Simulation summary

SCAN predicts that Na4TeO5 (space group I4, tetragonal) (-0.5% biaxial strain in the (110) plane) has a calculated minimum direct band gap of 2.536 eV.
r²SCAN+D3(BJ)-ATM gives C2H6O6 (space group P21/c, monoclinic) an atomic volume of 8 Å³/atom. As measured, it has a volume of 8.75 Å³/atom (100 K, diffraction).
SevenNet-l3i5+D3(BJ) (machine-learned potential) gives CCl3F3Si (space group C2/m, monoclinic) an atomic volume of 21 Å³/atom. Experiment gives it a volume of 21.24 Å³/atom (diffraction).
DFT-PBEsol gives AgBiTe2 (silver bismuth telluride) (space group I-42d, tetragonal) (remark: doubtful: the cell is unstable against strain in DFT) an elastic tensor component C11 of 42.78 GPa, an elastic tensor component C12 of 38.05 GPa, an elastic tensor component C13 of 37.95 GPa, an elastic tensor component C33 of 45.40 GPa and an elastic tensor component C44 of -13.59 GPa.
DFT-HSE06 predicts that Ti6Co5Ir intermetallic (space group Immm, orthorhombic) has a calculated bandgap energy of 0.0 eV.
DFT-r2SCAN gives Sr2TaZrO6 (strontium tantalum zirconium oxide) (space group R-3, rhombohedral) an E_form of -3.3 eV/atom.
DFT-HSE06 predicts that Mg3PtAg2 intermetallic (space group P4/mmm, tetragonal) has a D(E) averaged from about 0.2 eV below to about 0.2 eV above EF of 0.256 states/eV per atom.
SG4 gives Zr3TaGa2 intermetallic (space group P-3m1, trigonal) an E_form of -0.4 eV/atom.
rev-vdW-DF2 gives ordered AlGaS0.5Se2.5 (space group Cm, monoclinic) (remark: doubtful) an electron effective mass of 0.32 mₑ.
PET-OMat-S (machine-learned potential) predicts that Mg2VO3 (magnesium vanadium oxide) (space group C2/m, monoclinic) (remark: doubtful) has a highest zone-center phonon frequency of the computed cell of 590.4 cm^-1.
MACE-MPA-0 (machine-learned potential) predicts that Sc5Pt4Zn (space group P4/mmm) has an atomic volume of 18 Å³/atom.
DFT-PBEsol gives CmPt2 (space group Fd-3m, cubic) (-0.5% uniaxial strain along [111]) a net spin moment of 2.3 μ_B/atom.